Simulation summary

ordered Cs0.5Na1.5Se3 (Cm)
functional: PET-MAD-S 1.6 (machine-learned potential)
K_0: 19 GPa

marcasite RuP2
functional: r2SCAN meta-GGA
average volume per atom: 14.6 Å³ per atom
experiment: volume 14.42 Å³/atom (diffraction)

Hf2ZrTaO8 (Pmm2), -0.5% equibiaxial strain in (001)
functional: DFT (PBE)
calculated bandgap: 0.00 eV

TiMoRu2 (P4/mmm)
functional: PBE+SOC
DOS within ~0.2 eV of E_F: 0.755 states/eV per atom
average band velocity magnitude at E_F: 4.333 10⁵ m/s

half-Heusler NiCrSb
functional: DFT (PBEsol)
ρ_calc: 7.935 g/cm3
average nearest-neighbor distance: 2.509 Å
cell length a: 5.795 Å
⟨d_NN⟩ (Cr site, 4-fold coordination): 2.509 Å

Mn2NF (R-3m)
functional: revPBE
remark: not the ground state
DOS within ~0.2 eV of E_F: 0.726 states/eV per atom
average band velocity magnitude at E_F: 2.097 10⁵ m/s
near-E_F spin polarization: -5.02 %
largest atomic spin magnetic moment: 1.820 μB

hexagonal BN
functional: r2SCAN meta-GGA
calculated bandgap: 4.14 eV
experiment: band gap 6.4 eV (hexagonal, approximate)

ordered Mg0.5Cd0.5SO4 (Amm2)
functional: DFT (PBEsol)
calculated minimum direct energy gap: 4.196 eV

ordered In0.4Ga0.6N (C2), -2% uniaxial deformation along [010]
functional: DFT (PBEsol)
average volume per atom: 12.8 Å³ per atom

InGaAl2O6 (Cm), +4.5% biaxial strain in the (100) plane
functional: DFT (PBEsol)
average volume per atom: 11.3 Å³ per atom

ordered Zr0.25Hf0.75Si (Pm), in the ZrTi3Si4 lattice
functional: r2SCAN meta-GGA
DOS within ~0.2 eV of E_F: 0.202 states/eV per atom

KFeTe2 (C2/c)
functional: PBE+U
total magnetic moment per atom: 0.00 Bohr magnetons per atom